DFT results

HSE gives hexagonal MnTe (P6_3mc, hexagonal) (using the CdTe cell parameters) (remark: without LO-TO splitting) a top zone-centre optical mode of 166 cm-1. As measured, MnTe (F-43m) has a highest zone-centre phonon of 190 cm⁻¹ (film, 17 K, Raman scattering).
PET-OMAD-S (machine-learned potential) gives Cs2RbTlCl4 (I4/mmm) (-1% uniaxial strain along [001]) a lowest optical phonon frequency at Γ (imaginary shown as negative) of -57.18 cm-1.
r²SCAN gives tetragonal SnSi2Ge3 (I-4m2, tetragonal) (+2% strain applied along the [001] axis) a strain averaged over the two transverse directions of -0.522 %.
HSE gives hexagonal AuNiO2 (P6_3/mmc, hexagonal) a formation energy per atom of -0.68 eV per atom.
revPBE0 gives tetragonal Ca3Hf2O7 (I4/mmm, tetragonal) a theoretical band gap of 5.92 eV.
r²SCAN gives InGa5Sb6 (P3m1) a mean atomic volume of 29.9 A^3/atom.
PET-OMat-S (machine-learned potential) gives trigonal Pb2CdS3 (P-3m1, trigonal) a mean atomic volume of 24.9 A^3/atom.
HSE06+D3(BJ) gives rhombohedral In3GaSe2S2 (R3m, rhombohedral) (pressure: 3 GPa) (remark: without LO-TO splitting) a top zone-centre optical mode of 317 cm-1.